DFT results

cubic cadmium indium sulfide, on the r2SCAN structure by DD-RSH-CAM with spin-orbit coupling => calculated bandgap 2.59 eV; vs experimental value: band gap 2.35 eV (single crystal, room-temperature optical absorption)
KV$_2$O$_4$(IO$_3$)$_3$ (Ima2) by r2SCAN0 => calculated bandgap 3.85 eV
BSb (F-43m), on the r2SCAN structure by HSE06 with spin-orbit coupling => calculated bandgap 1.12 eV
chalcopyrite copper gallium telluride (I$\bar{4}$2d) by r2SCANh => calculated bandgap 1.34 eV; vs experimental value: band gap 1.2 eV
ScF3 (Pm-3m) by revPBE+D3 => calculated bandgap 6.17 eV
vanadyl molybdate (P4/n) by PBE0 => calculated bandgap 4.09 eV; vs experimental value: optical gap 0.9 eV (direct allowed plot, lower of two edges, photoacoustic spectroscopy)
beta-gallium(II) sulfide (P6$_3$/mmc), on the r2SCAN+rVV10 structure by r2SCAN with spin-orbit coupling => calculated bandgap 1.91 eV; vs experimental value: band gap 2.5 eV
chrysoberyl (beryllium aluminate) by PBEsol => calculated bandgap 6.26 eV; vs experimental value: band gap 9.0 eV (single crystal, 300 K, estimate from VUV reflection and luminescence excitation spectra)
NaVSi2O6 (C2/c) by PBE+D3 => calculated bandgap 0.31 eV
KInSe2 (C2/c) by PBEsol => calculated bandgap 1.52 eV; vs experimental value: KInSe2 (C2/c): band gap 2.71 eV (film, UV/visible spectroscopy)
alpha-dibismuth trimolybdenum dodecaoxide by r2SCANh => calculated bandgap 3.67 eV; vs experimental value: band gap 2.88 eV
KEuPSe$_4$ (P2$_1$/m) by BLYP => calculated bandgap 0.13 eV; vs experimental value: optical gap 1.88 eV (at an unstated temperature)
zinc blende ZnSe, on the r2SCAN structure by B3LYP => calculated bandgap 2.63 eV; vs experimental value: band gap 2.7 eV (p-type)
KH (Fm-3m) by HSE06+D3 => calculated bandgap 4.53 eV
mercuric sulfate (Pmn2$_1$) by r²SCAN => calculated bandgap 1.98 eV; vs experimental value: band gap 4.13 eV (298 K, UV-Vis-NIR transmittance)
ThOSe (P4/nmm), on the r2SCAN structure by DD-r2SCANH with spin-orbit coupling => calculated bandgap 1.72 eV; vs experimental value: band gap 1.65 eV (single crystal, single-crystal optical absorption)
m-gallium telluride, on the r2SCAN+rVV10 structure by HSE06 => calculated bandgap 1.65 eV; vs experimental value: band gap 1.8 eV (layered, 0 K)
β-AgI (P63mc) by B3LYP => calculated bandgap 2.77 eV; vs experimental value: band gap 2.8 eV (wurtzite, 300 K)
alunite (KAl$_3$(SO$_4$)$_2$(OH)$_6$) by HSE06 => calculated bandgap 7.69 eV
CsCl-type cesium auride by HSE06, corrected for spin-orbit coupling => calculated bandgap 1.26 eV; vs experimental value: optical gap 2.6 eV (CsCl type, 298 K)
Lu2O3 (Ia-3) by PBE0 => calculated bandgap 6.03 eV; vs experimental value: band gap 5.8 eV (cubic)
KY(TeO3)2 (Pnma), on the r2SCAN structure by G0W0@PBE => calculated bandgap 5.06 eV
α-strontium metatantalate, on the r2SCAN structure by HSE06 => calculated bandgap 4.83 eV; vs experimental value: band gap 4.4 eV (orthorhombic)
stannite copper cadmium tin selenide (I$\bar{4}$2m), on the r2SCAN structure by HSE06 => calculated bandgap 0.58 eV; vs experimental value: band gap 0.96 eV (tetragonal)
Ce$_3$Pd$_3$Bi$_4$ (I$\bar{4}$3d) by vdW-DF3-opt2 => calculated bandgap 0.21 eV
CsBiGeS$_4$ (P2$_1$/c), on the r2SCAN+rVV10 structure by PBEsol-1/2 => calculated bandgap 2.81 eV; vs experimental value: CsBiGeS4 (monoclinic): band gap 2.28 eV
wurtzite BeO (P63mc) by B3LYP => calculated bandgap 10.06 eV; vs experimental value: band gap 10.6 eV
K$_2$PdSe$_{10}$ (Pbam), on the r2SCAN+rVV10 structure by mTASK => calculated bandgap 1.49 eV
Ag2In2GeSe6 (Cc) by r2SCANh => calculated bandgap 1.47 eV; vs experimental value: optical gap 1.55 eV (single crystal, 300 K)
inverse spinel CuFe2O4 (Imma) by PBE0 => calculated bandgap 3.37 eV
Ba$_2$YGaTe$_5$ (Cmc2$_1$), on the r2SCAN+rVV10 structure by HSE06 => calculated bandgap 1.08 eV; vs experimental value: band gap 1.08 eV (powder, diffuse reflectance)
calcium tantalum oxynitride (Pmc2$_1$), on the r2SCAN structure by QSGW => calculated bandgap 3.55 eV; vs experimental value: CaTaO2N (alloy, Pnma): band gap 2.6 eV